Computed values

When Sn6Ir5Mn (space group No. 150) (well-separated dopants) is calculated with LDA (remark: doubtful: it includes the strain energy of another functional's geometry), the defect pairing energy (negative when pairing is favourable) is -0.176 eV. We ran r2SCAN+rVV10 on a free-standing 2D crystal of SnGeS2Se2 (space group No. 11) (3L) and found that its calculated electronic band gap is 0.65 eV. We ran optB88-vdW on a neutral Ag-on-Hf antisite defect (AgHf) in AgPd2Hf (space group No. 123) (cell size N_atoms = 32) and found that its DOS near E_F (about ±0.4 eV) is 0.339 states/eV per atom. We ran PBEsol on the (101) face of Co2Zr3Mg (space group No. 123) (8.8 Å thick film) and found that its magnetic moment per atom is 0.13 μB/atom. We ran MS-B86bl on the (110) face of RuTa8 (space group No. 139) (13.8 Å thick film) and found that its DOS near E_F (about ±0.2 eV) is 1.022 states/eV per atom. We ran HSE06 on a P dopant on a Te site (PTe) (site 2 of 2) in SnCdCu2SeTe3 (space group No. 8) (with 16.7% phosphorus) and found that its calculated maximum gap around the Fermi energy is 0.522 eV and its calculated ε(lowest unoccupied) − ε(highest occupied) is 0.000 eV. We ran PBEsol on a W dopant on a Ta site (WTa) (site 2 of 4) in Nb4Ta4CN3 (space group No. 156) (1 out of 16) and found that its DOS near E_F (about ±0.4 eV) is 0.391 states/eV per atom. We ran r2SCAN on the (11-20) face of NbScC2 (space group No. 194) (8.0 Å thick film) and found that its electron work function is 3.51 eV. We ran AM05 on Ni on a lattice site (NiSb) in gray antimony (Sb) (1 out of 32) and found that its DOS near E_F (about ±0.4 eV) is 0.348 states/eV per atom. When Zn substituting for Ni (next to 8 Ni and 4 V) in V4Ni5 (space group I4/mmm) (1 in 15) is calculated with HSE06, the DOS near E_F (about ±0.4 eV) is 0.671 states/eV per atom. When a Sb dopant on a Ge site (SbGe) in AlTa6Ge (space group No. 200) (1 out of 4) is calculated with HSE06, the DOS near E_F (about ±0.4 eV) is 0.838 states/eV per atom. We ran PBEsol0 on a neutral vacancy on the O sublattice (VO) (site 1 of 2) in ordered Mg0.25Zn0.75O (space group No. 63) (cell size N_atoms = 32) and found that its calculated maximum gap around the Fermi energy is 3.644 eV and its calculated ε(lowest unoccupied) − ε(highest occupied) is 3.644 eV. Measurements on Mg0.25Zn0.75O (alloy, wurtzite, P63mc) find a band gap of 3.8 eV (film, 300 K, optical absorption).